Computed values

| formula | symmetry | method | rigidity modulus [GPa] | E [GPa] | Poisson's ratio (μ) | ρ_calc [g/cm^3] | bulk modulus [GPa] | A^U | experiment |
|---|---|---|---|---|---|---|---|---|---|
| HfTiCu2Ge4 | #99 | r²SCAN | 76.7 | 192 | 0.25 | 8.62 | 128 | 0.28 | - |
| Cu2Ag2Zn3 | C2/m | r²SCAN | 30.1 | 83.3 | 0.38 | 9.07 | 118 | 5.3 | - |
| rock-salt gallium telluride | #225 | r²SCAN | 23.1 | 60.5 | 0.31 | 6.52 | 53.8 | 0.01 | GaTe (C2/m): bulk modulus 30 GPa (lattice constants under pressure); GaTe (monoclinic, C2/m): density 5.44 g/cm³ |
| CaLaTe2 | #166 | r2SCAN+rVV10 | 27.3 | 69.4 | 0.27 | 5.52 | 50.1 | 2.1 | - |